Calculated properties

* MoIr₃Al₂ (space group P4/mmm): DFT (PBEsol) incompressibility 275 GPa
* Ca₂WInO₆ (space group Fm3̄m), 6 GPa: r2SCAN meta-GGA (remark: doubtful: the average over energy may be far from the value at the Fermi level itself, and can even change the other way) electronic DOS in a window of about ±0.2 eV centered on the Fermi energy 0.715 states/eV per atom
* Sb₄N₆Se (space group Pnnm): DFT (PBEsol) (remark: doubtful: it relaxed to a cell whose proportions differ from the given one's by over 8%) theoretical energy gap 0.3 eV
* MoTiSiC₃ (space group P3m1): HSE06 hybrid DFT theoretical energy gap 0.0 eV
* La₄RhLi₃ (space group Pmm2): HSEsol cell volume per atom 28 Å³ per atom
* MgLa₂TiO₆ (space group R3̄): r2SCAN meta-GGA cell volume per atom 12 Å³ per atom; vs measured: MgLa2TiO6 (P21/c): volume = 12.10 Å³/atom (diffraction)
* ScBiS (space group P4/nmm): PET-OMat-S (machine-learned potential) lowest zone-center optical phonon frequency (negative if imaginary) -86.09 1/cm
* TaNb₇ (space group Immm): HSE06 hybrid DFT E_f 0.0 eV atom⁻¹
* Zr₈W (space group I4/mmm): DFT (PBEsol) cell volume per atom 21 Å³ per atom
* Zr₃Se (space group Cmcm), ε_[010] = +3%, uniaxial: MACE-MPA-0 (machine-learned potential) E_strained − E_unstrained 6.744 meV atom⁻¹, stress along the uniaxial loading direction (positive for tension) 3.341 GPa
* Pt5Cu7 (space group Cm): EAM (force field) Voigt–Reuss–Hill shear modulus 47.84 GPa, modulus of elasticity (Hill average) 131.0 GPa, Hill-averaged Poisson ratio 0.369, isotropic aggregate VP 3.836 km/s, shear sound speed (polycrystalline) 1.748 km/s, Debye temperature derived from elastic moduli 252.4 K
* Ga2Al4AsP5 (space group P3m1): r2SCAN meta-GGA hole conductivity effective mass (directional harmonic mean) 0.356 m0, Voigt–Reuss–Hill shear modulus 52.14 GPa, modulus of elasticity (Hill average) 130.4 GPa, elastic constant C11 165.7 GPa, elastic constant C12 52.90 GPa
* Y₇Ir₂Te₂ (space group Imm2): r2SCAN meta-GGA electronic DOS in a window of about ±0.4 eV centered on the Fermi energy 0.741 states/eV per atom
* ZrHfCu (space group P4/nmm): DFT (PBEsol) E_f -0.2 eV atom⁻¹
* germanium selenide (space group P6₃mc): PET-MAD-S 1.6 (machine-learned potential) (remark: doubtful: it includes the strain energy of another functional's geometry) E_f 0.0 eV atom⁻¹; vs measured: GeSe (Pnma): formation enthalpy = -50.3 kJ/mol (298.15 K)
* BaNdMn2O5 (space group P4/mmm): PBEsol+SOC magnetic moment 1.2 μB/atom
* CaCo₃CuB (space group P6/mmm), (0001) in-plane biaxial strain of +1.5%: DFT (PBEsol) magnetic moment 0.4 μB/atom
* calcium molybdate (space group I4₁/a), 16 GPa: r2SCAN meta-GGA elastic constant C33 219.4 GPa, elastic constant C44 50.50 GPa, Hill-averaged Poisson ratio 0.383, isotropic aggregate VP 6.537 km/s, shear sound speed (polycrystalline) 2.843 km/s, Debye temperature derived from elastic moduli 425.3 K; vs measured: CaMoO4 (I41/a) at ambient pressure: Poisson's ratio = 0.29, transverse speed of sound = 3.06 km/s (293 K, Hill average from single-crystal elastic constants), Debye temperature = 432.8 K (298 K, from elastic constants, Hill average from single-crystal elastic constants, ultrasonic pulse); CaMoO4 (tetragonal 4/m, I41/a) at ambient pressure: C44 = 36.9 GPa (single crystal); CaMoO4 (tetragonal, I41/a) at ambient pressure: C33 = 128.2 GPa (single crystal, 298 K), longitudinal speed of sound = 5.601 km/s (single crystal, 298 K, Hill average of single-crystal constants, adiabatic, ultrasonic pulse)
* Y₃MnFeSb₃O₁₄ (space group R3̄m): PET-OMat-S (machine-learned potential) (remark: without LO-TO splitting) maximum zone-center phonon frequency (no LO-TO splitting) 760 1/cm
* PdNi₇ (space group P6̄m2): BEEF-vdW theoretical energy gap 0.0 eV
* gamma''-NbNi₃ (space group I4/mmm), (001) in-plane biaxial strain of +1.5%: TM theoretical energy gap 0.0 eV
* SrScAgTe₃ (space group P2₁/m): DFT-LDA (remark: doubtful: it includes the strain energy of another functional's geometry) E_f -1.1 eV atom⁻¹
* TiNi₃Ge₂ (space group P6₃/mmc): DFT-LDA (remark: doubtful: it includes the strain energy of another functional's geometry) E_f -0.5 eV atom⁻¹
* CaSn₂Te₃ (space group P3̄m1): GLLB-SC hole conductivity effective mass (directional harmonic mean) 0.168 m0
* Y₃Ni₂MnAl₃ (space group P6̄2m), (0001) in-plane biaxial strain of -2.25%: MACE-MPA-0 (machine-learned potential) cell volume per atom 19 Å³ per atom
* Sn5Ge3O8 (space group P4mm), -0.75% biaxial strain in the (001) plane: r2SCAN+rVV10 E_strained − E_unstrained 1.349 meV atom⁻¹, direction-averaged in-plane stress σip (positive for tension) -1.622 GPa
* TiZrTaSe₆ (space group P3m1): rVV10 incompressibility 38 GPa
* Pd₆CoPtNi₄ (space group Amm2): DFT (PBEsol) electronic DOS in a window of about ±0.4 eV centered on the Fermi energy 1.431 states/eV per atom, spin polarization near EF -53.57 %, max. atomic spin moment ms 2.045 Bohr magnetons
* HfIrCu (space group Cmcm): HISS cell volume per atom 16 Å³ per atom
* BaPd5 (space group P6/mmm), on the lattice of BaAu5: DFT (PBEsol) electronic DOS in a window of about ±0.2 eV centered on the Fermi energy 1.122 states/eV per atom
* AgInTeS (space group I2₁2₁2₁): PBEsol+D3(BJ) theoretical smallest valence-to-conduction band gap at the same k-point 0.228 eV
* Ti₂I₅Br (space group Amm2), (001) in-plane biaxial strain of +2%: HSE06+D3 first-shell Br bond distance (max.) 2.517 Å, strain perpendicular to the (001) plane -0.829 %